Simulation summary

Task: estimate the r2SCAN+U result for NaMoO3 in P-1.
Answer: enthalpy of formation -2.07 eV/atom

Task: estimate the r2SCAN+U result for VOClF in Ima2, #46.
Answer: enthalpy of formation -2.22 eV/atom

Q: What does PBE give for BeH5B in P21, #4?
A: The enthalpy of formation is -0.07 eV/atom.

Task: estimate the r2SCAN result for Hf6Hg2Se in P-62m.
Answer: enthalpy of formation -0.32 eV/atom

Q: What does HSE06 give for LiCu3P8 in P-1?
A: The enthalpy of formation is -0.26 eV/atom.

Q: What does r2SCAN+rVV10 give for Sn3S13 in P21/m, #11?
A: The enthalpy of formation is -0.27 eV/atom.

Task: estimate the PBE result for Bi2O3 in Pnma, #62.
Answer: enthalpy of formation -1.10 eV/atom
In the lab, Bi2O3 (P21/c) shows a formation enthalpy of -577 kJ/mol (298 K).

Task: estimate the r2SCAN result for LaPO4 in P6222, #180.
Answer: enthalpy of formation -3.26 eV/atom
As measured, LaPO4 (monoclinic, P21/c) has a formation enthalpy of -1912.5 kJ/mol (298 K).

Q: What does r2SCAN+U give for FeCoNaF6 in P312, #149?
A: The enthalpy of formation is -2.64 eV/atom.

Q: What does r2SCAN+U give for Mn2FeBr3Cl3 in Pmn21?
A: The enthalpy of formation is -1.27 eV/atom.

Task: estimate the r2SCAN+rVV10 result for Be12Hf in I4/mmm, #139.
Answer: enthalpy of formation -0.17 eV/atom

Task: estimate the r2SCAN+rVV10 result for In2Po2Te in R3m.
Answer: enthalpy of formation -0.28 eV/atom

Q: What does r2SCAN+rVV10 give for LiOH·2H2O in Fdd2, #43?
A: The enthalpy of formation is -1.25 eV/atom.

Task: estimate the r2SCAN result for ordered KGe0.5Si0.5 in C2/c, #15.
Answer: enthalpy of formation -0.21 eV/atom

Task: estimate the HSEsol result for KAuTe2 in C2/m.
Answer: enthalpy of formation -0.55 eV/atom

Q: What does r2SCAN+rVV10 give for KAuBr4 in C2/c?
A: The enthalpy of formation is -0.83 eV/atom.
Experiment gives KAuBr4 (P21/c) a formation enthalpy of -486.1 kJ/mol (isoperibol solution calorimetry).

Task: estimate the r2SCAN result for Ta3Fe2SiC3 in P4/mmm.
Answer: enthalpy of formation -0.48 eV/atom

Task: estimate the r2SCAN result for ULuSe4 in Imm2, #44.
Answer: enthalpy of formation -1.62 eV/atom

Q: What does r2SCAN give for Mn2(CN2)N in R-3m?
A: The enthalpy of formation is -0.34 eV/atom.

Task: estimate the r2SCAN result for PdBaGe3 in I4mm, #107.
Answer: enthalpy of formation -0.58 eV/atom

Q: What does r2SCAN give for BeTaB4 in Cmmm, #65?
A: The enthalpy of formation is -0.21 eV/atom.

Task: estimate the r2SCAN+U result for MnNaB2O5 in P1, #1.
Answer: enthalpy of formation -2.42 eV/atom

Q: What does PBE give for HoAl3 in R-3m?
A: The enthalpy of formation is -0.42 eV/atom.

Task: estimate the r2SCANh result for Cd5B3O9F in Cm, #8.
Answer: enthalpy of formation -1.99 eV/atom

Task: estimate the PBE result for SrPSe3 in P21/c.
Answer: enthalpy of formation -0.97 eV/atom

Q: What does r2SCAN give for TcBe2N3 in Cm, #8?
A: The enthalpy of formation is -0.59 eV/atom.

Q: What does PBE give for RhTi3 in P4/mmm, #123?
A: The enthalpy of formation is -0.43 eV/atom.

Task: estimate the PBEsol result for Mg2Li2GeO5 in P21, #4.
Answer: enthalpy of formation -2.29 eV/atom

Task: estimate the r2SCAN result for Sn2Ru3Mg12Ba2 in R-3m, #166.
Answer: enthalpy of formation -0.12 eV/atom

Q: What does HSE06 give for Lu2LiSbO6 in R3, #146?
A: The enthalpy of formation is -2.64 eV/atom.

Q: What does HSE06+D3 give for CuNaSe in P63/mmc, #194?
A: The enthalpy of formation is -0.78 eV/atom.

Q: What does PBE give for AgF4 in P21/c, #14?
A: The enthalpy of formation is -0.78 eV/atom.